Computed values

| compound | space group | case | theory | remark | V/N [Å³/atom] | observed |
|---|---|---|---|---|---|---|
| IrLaGe | I4$_1$md, No. 109 | - | SevenNet-l3i5 (machine-learned potential) | - | 23 | - |
| Al$_2$BiLuO$_6$ | P4/mmm, No. 123 | - | SevenNet-0 (machine-learned potential) | - | 10 | - |
| Nb$_7$Zr | P2/m, No. 10 | -1.5% biaxial strain parallel to (100) | GFN1-xTB (tight binding) | doubtful: it relaxed to a cell whose proportions differ from the given one's by over 8% | 20 | - |
| fcc palladium | - | - | GGA-PBE | - | 15 | volume = 14.71 Å³/atom (diffraction) |